{"formula": "InGaAl2N4", "sg": "P3m1", "xc": "PBEsol+D3", "calculated smallest direct gap [eV]": 1.232}
{"formula": "MnTaSe2Te2", "sg": "P-6m2", "xc": "r2SCAN", "remark": "not the ground state", "magnetic moment [μB per atom]": 0.58}
{"formula": "Co3SeSi2S", "sg": "R3m", "xc": "PBEsol", "density of states within about 0.2 eV of the Fermi level [states/eV per atom]": 0.637, "spin polarisation near the Fermi level [%]": 6.10, "largest spin moment on one atom [μB]": 0.104}
{"formula": "ZrPtSe4", "case": "freestanding sheet", "xc": "PBE+SOC", "ionization energy [eV]": 4.89}
{"formula": "GeSi7", "sg": "Cm", "case": "at 0.5 GPa", "xc": "PBEsol", "longest distance from Si to its first shell of neighbours [Å]": 2.394, "change in volume [%]": -0.541}
{"formula": "Fe3In2", "sg": "R-3m", "xc": "PW91", "calculated band gap [eV]": 0.00}
{"formula": "MnPt4Ni3", "sg": "P4mm", "xc": "LDA", "remark": "doubtful: it includes the strain energy of another functional's geometry", "formation energy [eV per atom]": -0.08}
{"formula": "β-NaS", "sg": "P63/mmc", "case": "-3% biaxial strain in the (11-20) plane", "xc": "PBEsol", "strain normal to the (11-20) plane [%]": 2.059}
{"formula": "Fe3Si", "sg": "Fm-3m", "case": "keeping the Fe3Ga lattice", "experiment": "unstrained Fe3Si (Fm-3m): saturation moment per atom = 1.2 μB (saturation magnetization)", "xc": "AM05", "magnetic moment [μB per atom]": 1.30}
{"formula": "Pt4SiGe3", "sg": "Pm", "case": "at 6 GPa", "xc": "SCAN", "calculated band gap [eV]": 0.00}
{"formula": "Y2AlN3", "sg": "P6_3mc", "xc": "SevenNet-0 (machine-learned potential)", "volume [Å³ per atom]": 16.1}
{"formula": "GeSiO4", "sg": "P321", "xc": "vdW-DF-cx", "calculated smallest direct gap [eV]": 4.024}
{"formula": "WMoS4", "sg": "P-6m2", "case": "[0001] axis strained uniaxially by +1.2%", "xc": "PBE+D3(BJ)", "static dielectric constant": 12.0}
{"formula": "TaVO5", "sg": "Pnma", "case": "-1.2% biaxial strain parallel to (001)", "xc": "HSE06", "calculated smallest direct gap [eV]": 3.513}
{"formula": "Cd8S2Se3Te3", "sg": "Pmm2", "xc": "PBE", "density [g/cm³]": 6.112, "mean distance to the nearest neighbour [Å]": 2.723, "lattice constant a [Å]": 3.945, "lattice constant b [Å]": 7.925, "lattice constant c [Å]": 13.76, "mean distance from the Cd site to its first shell of neighbours [Å]": 2.997}
{"formula": "Hf2Ti2C3N", "sg": "R3m", "case": "[1-100] axis strained uniaxially by -0.8%", "xc": "PBE", "mean transverse strain [%]": 0.163}
{"formula": "Sn3Ge5C2", "sg": "Imm2", "case": "+3% biaxial strain parallel to (001)", "xc": "revPBE+D3(BJ)", "remark": "doubtful: the k-mesh, or the interpolation on it, may be too coarse", "density of states within about 0.2 eV of the Fermi level [states/eV per atom]": 0.196}
{"formula": "Hf4AlN3", "sg": "P6_3/mmc", "case": "+0.5% biaxial strain parallel to (0001)", "xc": "PBE", "strain normal to the (0001) plane [%]": -0.391}
{"formula": "TaNb5N6", "sg": "P-6", "xc": "MACE-MPA-0 (machine-learned potential)", "shear modulus (Hill average) [GPa]": 99.97, "Young's modulus (Hill average) [GPa]": 272.3, "elastic constant C11 [GPa]": 443.7, "elastic constant C12 [GPa]": 282.6, "elastic constant C13 [GPa]": 238.1, "elastic constant C33 [GPa]": 560.3}
{"formula": "Al2PAs", "sg": "R3m", "xc": "PBE", "lattice constant a [Å]": 3.971, "lattice constant c [Å]": 19.46, "density [g/cm³]": 2.997, "mean distance to the nearest neighbour [Å]": 2.410, "shortest distance from Al to its first shell of neighbours [Å]": 2.387, "longest distance from Al to its first shell of neighbours [Å]": 2.476}
{"formula": "WHfSi2", "sg": "P-6m2", "case": "keeping the WTiSi2 lattice", "xc": "PBE", "lowest optical phonon at the zone centre (negative if imaginary) [cm⁻¹]": 116.1}
{"formula": "In7PAs6", "sg": "R3", "case": "+1.5% biaxial strain parallel to (11-20)", "xc": "PET-OMat-S (machine-learned potential)", "energy relative to the unstrained cell [meV/atom]": 4.011, "mean in-plane stress, positive in tension [GPa]": 1.439}
{"formula": "Cd2C", "sg": "Fm-3m", "xc": "r2SCAN", "density of states within about 0.2 eV of the Fermi level [states/eV per atom]": 0.098}
{"formula": "TaRu2Al", "sg": "P4/mmm", "case": "[100] axis strained uniaxially by +0.75%", "xc": "PBE", "volume [Å³ per atom]": 14.9}